When AgInBr4 (No. 156) is calculated with PBE+D3(BJ), the atomic volume is 27 Å³/atom.
We ran revPBE+D3 on MgCdZnO3 (No. 156) (+3% axial strain in the [0001] direction) and found that its atomic volume is 14 Å³/atom.
We ran PBE+D3(BJ) on NaBH8O7 (No. 2) (-2% (001) biaxial strain) and found that its atomic volume is 8 Å³/atom. As measured, unstrained NaBH8O7 (P-1) has a volume of 8.69 Å³/atom (diffraction).
When PdRuSi2 (No. 11) (-1% (001) biaxial strain) is calculated with PBE, the atomic volume is 14 Å³/atom.
We ran MS2 on Ge5Sn (No. 156) and found that its atomic volume is 25 Å³/atom.
We ran PBE on ordered EuSe0.5Te0.5 (No. 166) (+0.8% (0001) biaxial strain) and found that its atomic volume is 32 Å³/atom.
We ran PBEsol on Co3In2Bi2 (C2/m) and found that its atomic volume is 18 Å³/atom.
When zirconium diselenide (No. 225) is calculated with PET-MAD-S 1.6 (machine-learned potential), the atomic volume is 24 Å³/atom.
We ran LDA on ZrAg (No. 221) and found that its atomic volume is 19 Å³/atom. Experimentally, ZrAg (P4/nmm) has a volume of 19.85 Å³/atom (diffraction).
We ran MACE-MPA-0 (machine-learned potential) on Ag2SiTeO6 (No. 146) and found that its atomic volume is 13 Å³/atom.
We ran PBEsol on In7P4As3 (No. 8) and found that its atomic volume is 26 Å³/atom.
We ran r²SCAN+rVV10 on PbMgSSe (No. 160) (at 2 gigapascals) and found that its atomic volume is 26 Å³/atom.
When Zn2La (Fd-3m) is calculated with PBE, the atomic volume is 21 Å³/atom. As measured, Zn2La (Imma) has a volume of 23.00 Å³/atom (diffraction).
We ran PBE on La2MnAlO6 (R-3) and found that its atomic volume is 12 Å³/atom.
When cubic perovskite magnesium metastannate is calculated with SCAN, the atomic volume is 13 Å³/atom.
We ran PBE on n = 2 Ruddlesden–Popper Sr3Ti2O7 and found that its atomic volume is 13 Å³/atom. As measured, Sr3Ti2O7 (I4/mmm) has a volume of 12.92 Å³/atom (diffraction).
We ran PBE on hexagonal tungsten mononitride (No. 187) and found that its atomic volume is 10 Å³/atom. When it is measured, the volume is 10.23 Å³/atom (diffraction).
When zirconium disulfide (No. 14) is calculated with PBE, the atomic volume is 21 Å³/atom.
We ran rev-vdW-DF2 on Lu4Ti3O12 (R-3) (at 4 GPa) and found that its atomic volume is 11 Å³/atom.
When MnFe3Ni12 (No. 123) (+1.6% (001) biaxial strain) is calculated with SevenNet-0 (machine-learned potential), the atomic volume is 11 Å³/atom.
When ordered BaZr0.5Ti0.5O3 (No. 225) (at 7.5 gigapascals) is calculated with PBE, the atomic volume is 13 Å³/atom.
We ran r2SCAN on Cr2SbTe (No. 187) (+1.2% (0001) biaxial strain) and found that its atomic volume is 23 Å³/atom.
We ran SCAN on Al6NP2As3 (P3m1) and found that its atomic volume is 20 Å³/atom.
We ran PBE on Nb3V3Fe2 (No. 160) and found that its atomic volume is 14 Å³/atom.